## hexagonal NaPt3B (space group P6/mmm), neutral vacancy on the sodium sublattice (14-fold site), simulation box of 30 atoms
r²SCAN+D3(BJ)-ATM results
density of states within about 0.4 eV of the Fermi level: 0.278 states/eV per atom

## trigonal MoTaSTe3 (space group P3m1), bismuth at the tellurium position (site 3 of 3), 8.33% Bi substitution
DFT-LDA results
remark: doubtful
density of states within about 0.4 eV of the Fermi level: 0.551 states/eV per atom

## rhombohedral TaSiC2 (space group R3m), (11-20) surface, 9.6 Å thick layer
DFT (PBEsol) results
surface energy: 2.06 J/m²

## orthorhombic Na2LiN3O6 (space group Imm2), (0 1 0) surface, 10.3 Å thick layer
DFT (PBEsol) results
surface energy: 0.19 J/m²

## tetragonal TiGeO4 (space group I41/a), neutral vacancy on the germanium sublattice, 24-atom simulation cell, with respect to the elemental phases
r2SCAN meta-GGA results
remark: doubtful: it includes the strain energy of another functional's geometry
formation energy: 10.69 eV

## hexagonal lithium nitride (Li3N) (space group P6/mmm)
PET-OMAD-S+D3(BJ) (machine-learned potential) results
volume: 10.2 Å³ per atom
experimental value: volume = 11.36 Å³/atom (diffraction)

## rhombohedral GaAlSb2 (space group R3m), (11-20) surface, 4.4 Å thick layer
HSE06@PBE results
electron affinity: 3.57 eV

## rhombohedral TiRh (space group R-3m), (11-20) surface, 7.3 Å thick layer
DFT (PBEsol) results
surface energy: 2.05 J/m²

## monoclinic Nb2TiMoS8 (space group Pm)
PET-MAD-S 1.6 (machine-learned potential) results
volume: 19.1 Å³ per atom

## wurtzite aluminum antimonide, (10-10) surface, 7.5 Å thick layer
SCAN results
electron affinity: 3.83 eV
experimental value: AlSb (zincblende, F-43m): electron affinity = 3.65 eV

## trigonal HfSnSSe3 (space group P3m1), arsenic at the sulfur position, 1/4 substitution
HSE06 hybrid DFT results
remark: doubtful: the step to a band edge, which was taken from another method's bands, may not hold here
theoretical gap between filled and empty levels: 0.000 eV

## Pt3Se4S2 (space group R3), neutral S vacancy (site 2 of 2), 36-atom cell, from the pure elements
r²SCAN+rVV10 results
remark: doubtful: it includes the strain energy of another functional's geometry
formation energy: 1.81 eV

## germanium (Ge), (1 1 1) surface, H-passivated thin film, t = 16.4 Å
DFT-LDA results
ionization energy: 3.90 eV

## TaMoN2 (space group P-3m1), neutral C interstitial, 36-atom cell, from the pure elements
PET-OMat-S (machine-learned potential) results
formation energy: 4.23 eV

## monoclinic Sn4S5Se3 (space group Cm)
optB88-vdW results
remark: doubtful
electron effective mass: 0.33 electron masses

## monoclinic Hf4ZrTi2IrSi8 (space group Pm)
AM05 results
remark: doubtful: it includes the strain energy of another functional's geometry
formation energy: -0.81 eV per atom

## CoNi2Cu3 (space group P3m1)
DFT (PBEsol) results
lattice constant a: 2.475 Å
lattice constant c: 12.23 Å

## tetragonal Ba2ZnTeO6 (space group I4/mmm), yttrium at the barium position, 1/6 substitution
DFT (PBEsol) results
substitution energy: -0.68 eV

## orthorhombic SiGe (space group Imm2), biaxial ε∥ = -1% on (001) ≡ {100}_tet
GFN1-xTB (tight binding) results
theoretical gap between filled and empty levels: 0.000 eV

## monoclinic GeSb2Se2Te2 (space group Cm), sheet, layer count 1
rVV10 results
theoretical smallest direct gap: 0.538 eV

## monoclinic SnGeO4 (space group P21/c), (0 1 0) surface, 7.0 Å thick layer
DFT (PBE) results
electron affinity: 6.31 eV

## monoclinic HfO2 (space group P21/c), (010) surface, 7.8 Å film
HSE06@PBE results
ionization energy: 5.00 eV

## orthorhombic CoFe (space group Cmmm), (0 1 0) surface, 6.0 Å thick layer
DFT (PBE) results
density of states within about 0.2 eV of the Fermi level: 0.908 states/eV per atom
spin polarisation near the Fermi level: -53.08 %
largest spin moment on one atom: 2.694 μB

## trigonal Si6GeC5 (space group P31m), neutral hydrogen interstitial, simulation box of 36 atoms
DFT (PBE) results
net spin moment of the cell: 0.926 μB
largest spin moment on one atom: 0.084 μB